Simulation summary

We ran PET-OMAD-S (machine-learned potential) on BaSrZr2O6 [Fm-3m] (at 16 GPa) and found that its volume per atom is 13.2 A^3/atom. We ran PET-OMat-S (machine-learned potential) on tetragonal TiSrO$_3$ [I4/mcm] (+3% axial strain in the [001] direction) and found that its volume per atom is 12.4 A^3/atom. In experiments on unstrained TiSrO3 (I4/mcm), the volume is 11.84 Å³/atom (diffraction). When ordered NiGe$_{0.5}$Si$_{0.5}$ [Pmc2$_1$] (+1% isotropic strain within the (010) plane) is calculated with MACE-MPA-0 (machine-learned potential), the volume per atom is 13.0 A^3/atom. We ran PET-OMat-S (machine-learned potential) on CuLaOS [P4/nmm] (+1.5% isotropic strain within the (110) plane) and found that its volume per atom is 17.3 A^3/atom. When unstrained CuLaOS (P4/nmm) is measured, the volume is 17.00 Å³/atom (diffraction).